Calculated properties

DFT-r2SCAN gives CsMg4PAs2 (space group P4/mmm) (+1% biaxial strain in the (100) plane) a cell length c of 10.84 angstrom, a density of 3.181 g/cm3, a mean nearest-neighbor separation of 2.789 angstrom, a d_min(P–first shell) of 2.750 angstrom, a maximum distance from P to its first-shell neighbors of 2.766 angstrom and an out-of-plane strain normal to (100) of -0.274 %.
DFT-r2SCAN predicts that ordered In₀.₅Ga₀.₅VAs₂ (space group #38) has a density of states N(E) averaged over approximately EF ± 0.4 eV of 0.209 states/eV per atom, a near-EF spin polarization of 98.64 %, a highest Γ-point phonon frequency of the simulation cell of 298.4 1/cm and a maximum local spin moment of 1.944 μB.
DFT-r2SCAN gives Cu2ZnSiS2Te2 (space group C2) (remark: without LO-TO splitting) an ω_max(Γ) of 458 1/cm.
DFT-PBEsol predicts that Ag₂CaSe₂ (space group #164) has a ΔEf of -0.83 eV per atom.
SOGGA predicts that Sc4Au3In (space group R-3m) has a ΔEf of -0.72 eV per atom.
DFT-PBEsol predicts that ordered Hf₀.₅Ti₁.₅C (space group #6) (remark: without LO-TO splitting) has an ω_max(Γ) of 659 1/cm.
SOGGA gives Al₂LaNi₂Sc (space group #164) a density of states N(E) averaged over approximately EF ± 0.2 eV of 0.783 states/eV per atom.
r2SCAN+D3(BJ) gives ordered BCl₁.₅I₁.₅ (space group #6) (remark: doubtful) a hole effective mass (harmonic mean over directions) of 2.555 m_e.
DFT-HSE06 gives L10 CuPd (space group #123) (remark: doubtful) a density of states N(E) averaged over approximately EF ± 0.4 eV of 0.383 states/eV per atom.
DFT-r2SCAN predicts that Ga5Al2SbAs6 (space group R3m) (+3% uniaxial strain along [11-20]) (remark: without LO-TO splitting) has an ω_max(Γ) of 375 1/cm.
GAM gives CaTa2O6 (space group P4/mmm) (remark: doubtful) a CBM effective mass of 0.45 m_e.
DFT-PBEsol predicts that scheelite-type lutetium orthovanadate (space group #88) has a static εr of 16.9.
DFT-r2SCAN gives Au₃BiSb₂Sn₆ (space group #12) (under uniaxial strain of +1.5% in the [001] direction, other dimensions fixed) a density of states N(E) averaged over approximately EF ± 0.4 eV of 0.445 states/eV per atom.
N12 gives MgRh2Si (space group Fm-3m) a mean atomic volume of 13.2 A^3/atom.
DFT-r2SCAN gives BaIn₂La (space group #123) a mean atomic volume of 34.7 A^3/atom.
DFT-PBEsol gives ordered K₀.₅Li₀.₅InSe₂ (space group #82) a K0 of 21 GPa.
DFT-r2SCAN predicts that BaGa (space group #166) ([112̄0] axis strained uniaxially by +3%) has a lowest ω_opt(Γ) (< 0 if imaginary) of 30.67 1/cm.
DFT-PBEsol predicts that FeIr3 (space group P4/mmm) (+3.6% biaxial strain in the (110) plane) has a density of states N(E) averaged over approximately EF ± 0.4 eV of 1.135 states/eV per atom, a highest Γ-point phonon frequency of the simulation cell of 202.4 1/cm, a maximum local spin moment of 2.620 μB, a ΔE vs. the undeformed cell of 67.32 meV per atom and a mean biaxial stress (tension positive) of 20.73 GPa.
optB88-vdW gives HfIrNbTa (space group #216) a lowest ω_opt(Γ) (< 0 if imaginary) of 135.6 1/cm.
DFT-PBEsol gives In3GaAsSb3 (space group R3m) a K0 of 47 GPa.
DFT (LDA) predicts that As₂Ge₂NbTi (space group #99) has a ΔEf of -0.61 eV per atom.
DD-RSH-CAM+SOC gives 2H-tungsten diselenide (shear strain of +4.5% between the [11̄00] and [112̄0] directions) a computed direct band gap of 1.775 eV. Measurements on unstrained WSe2 (P63/mmc) find a smallest direct gap of 1.69 eV (0 K, reflectance of the A exciton).
DFT-PBEsol gives Ba₂CuZn (space group #160) (pressure: 3 GPa) a mean atomic volume of 29.7 A^3/atom.
DFT-HSE06 gives KGeAs (space group R3m) a computed VBM–CBM gap of 1.02 eV.
DFT-PBEsol predicts that Mg2ZrO4 (space group Imma) has a CBM effective mass of 1.13 m_e.
HSE06+D3(BJ) gives ordered Ta₀.₅Nb₀.₅OBr₂I (space group #8) a ΔEf of -1.56 eV per atom.
DD-r2SCANH predicts that NOP (space group #24) (+2% (010) biaxial strain, out-of-plane dimension fixed) has a computed VBM–CBM gap of 8.44 eV.
DFT-HSE06 predicts that magnesium metastannate (space group #62) (fixed CdSnO₃ cell) has a computed direct band gap of 3.165 eV.
PBEsol+SOC predicts that rock-salt tin(II) telluride (-1% equibiaxial strain in (111)) has a lowest ω_opt(Γ) (< 0 if imaginary) of 18.69 1/cm.
PBEsol+D3 gives Li3BiS4 (space group I-42m) (remark: doubtful: it includes the strain energy of another functional's geometry) a ΔEf of -0.80 eV per atom.
rVV10 gives ordered W₀.₅Mo₀.₅S₂ (space group #160) (remark: without LO-TO splitting) an ω_max(Γ) of 444 1/cm.
PET-OMAD-S+D3(BJ) (machine-learned potential) gives HfSSe (space group #156) (-1% equibiaxial strain in (0001)) a ΔE vs. the undeformed cell of 1.872 meV per atom and a mean biaxial stress (tension positive) of -1.436 GPa.